Computed values

Formula & Symmetry & System & experimental value & Functional & Remark & Result \\
\hline
YScN2 & P3m1 & [0001] axis strained uniaxially by +3% & - & HSE & - & computed lowest direct bandgap 1.672 eV \\
ordered Sn0.125Ge0.875Se & Cm & +2.4% (001) biaxial strain & - & rVV10 & - & effective mass of electrons 0.25 m₀ \\
ordered GaSe0.5S0.5 & - & freestanding sheet, biaxially strained in plane by -0.5% & - & r²SCAN & doubtful & EA 3.59 eV \\
LaScB2O6 & R-3 & [11-20] axis strained uniaxially by +0.75% & - & r²SCAN & - & strain-induced change in total energy 0.300 meV atom⁻¹; uniaxial tensile stress (negative in compression) 1.214 GPa \\
ordered Ge0.75Si0.25 & R3m & - & - & GGA-PBEsol & - & E_form 0.02 eV/atom \\
GeSi2O6 & C2 & - & - & LDA & - & mean atomic volume 11.8 Å³/atom \\
TiTaGe4 & F222 & -0.5% (100) biaxial strain & - & GGA-PBE & - & DOS within ~0.2 eV of EF 0.337 states/eV per atom; strain-induced change in total energy 0.856 meV atom⁻¹; average of the two in-plane principal stresses (tension taken as positive) -1.557 GPa \\
SrPbTi2O6 & P4/mmm & (001) biaxial strain, ε∥ = +1%, ε⊥ = 0 & - & MACE-MPA-0 (machine-learned potential) & - & strain-induced change in total energy 3.059 meV atom⁻¹; average of the two in-plane principal stresses (tension taken as positive) 3.847 GPa \\
ordered Ga0.5Al0.5P & P-4m2 & - & - & rSCAN & - & mean atomic volume 20.5 Å³/atom \\
CaCoNiSb2 & I-4m2 & - & - & MACE-MPA-0 (machine-learned potential) & - & mean atomic volume 20.2 Å³/atom \\
Ni2GeO4 & Fd-3m & - & - & GGA-PBEsol & - & total magnetic moment per atom 0.57 Bohr magnetons per atom \\
SrCu2O2 & I4_1/amd & +1.6% (001) biaxial strain & unstrained SrCu2O2 (tetragonal, I41/amd): band gap 3.3 eV (direct) & revPBE+D3(BJ) & - & computed energy gap 1.82 eV \\
Sr2MnFeO6 & P4/mmm & -1.6% biaxial strain in the (100) plane & - & GGA-PBEsol & - & cell length c 3.723 Å; ρ 5.921 g cm⁻³; avg. NN distance rNN 2.032 Å; shortest bond length from Mn to its first coordination sphere 1.861 Å; longest Mn–X distance (X = first-shell neighbor) 1.899 Å; perpendicular strain ε⊥ along the (100) normal 1.025 % \\
ScIn4GaN6 & C2/m & -2.4% (001) biaxial strain & - & GGA-PBEsol & - & mean atomic volume 11.6 Å³/atom \\
ordered W0.5Mo0.5O3 & Cmm2 & starting from Cmm2 polymorph 1 & - & GGA-PBEsol & doubtful: it includes the strain energy of another functional's geometry & E_form -2.08 eV/atom \\
WMoC & Pnc2 & [100] axis strained uniaxially by +2% & - & r²SCAN & - & a-axis lattice constant 5.321 Å; cell parameter along the b axis 4.690 Å; cell length c 6.048 Å; ρ 12.84 g cm⁻³; avg. NN distance rNN 2.106 Å; shortest bond length from W to its first coordination sphere 2.105 Å \\
hexagonal close-packed Pd & - & - & Pd (Fm-3m): volume 14.75 Å³/atom (diffraction) & GGA-PBE & - & mean atomic volume 15.4 Å³/atom \\
ordered Sb2S1.5Te1.5 & C2/m & - & - & rVV10 & - & mean atomic volume 30.4 Å³/atom \\
ErVO4 & I-4m2 & - & - & GGA-PBE & - & ρ 5.760 g cm⁻³; avg. NN distance rNN 1.926 Å; a-axis lattice constant 3.898 Å; cell length c 10.71 Å; average distance from the V site to its 6 nearest neighbors 1.919 Å \\
Mg3Cd3S5Se & P3m1 & - & - & GGA-PBE & - & mean atomic volume 25.2 Å³/atom \\
LiCu2P2 & I4/mmm & - & volume 14.43 Å³/atom (diffraction) & GGA-PBE & - & mean atomic volume 14.5 Å³/atom \\
PbSn3O4 & Cm & at 2 GPa & - & GGA-PBEsol & - & effective mass of electrons 0.24 m₀ \\
BaPbN2C2S2Cl2 & Pm & - & - & HSE06@PBE & - & computed energy gap 3.81 eV \\
GeSiO4 & Fmmm & - & - & r²SCAN & - & effective mass of electrons 0.54 m₀ \\